* CuFeI4 in Cm, monoclinic: DFT-LDA (remark: doubtful) V/N 27.5 Å³ per atom
* PbHfO3 in Pnma, orthorhombic: GGA-PBEsol V/N 13.6 Å³ per atom; vs experimental value: PbHfO3 (Pbam): volume 13.97 Å³/atom (diffraction)
* In2ScGaO6 in P-6m2, hexagonal: r²SCAN V/N 12.2 Å³ per atom
* TiAg3Al8 in C222, orthorhombic: GGA-PBE V/N 18.4 Å³ per atom
* Sc2AlN3 in I4/mmm, tetragonal: SevenNet-0+D3(BJ) (machine-learned potential) V/N 10.3 Å³ per atom
* Ge2As2Te5 in P-3m1, trigonal, -0.75% uniaxial strain along [11-20]: rev-vdW-DF2 V/N 27.6 Å³ per atom
* HfWN2 in P-3m1, trigonal, +0.5% biaxial strain in the (10-10) plane: SevenNet-l3i5 (machine-learned potential) V/N 11.3 Å³ per atom
* HfTiO4 in P-4m2, at 6 GPa: GGA-PBE V/N 10.3 Å³ per atom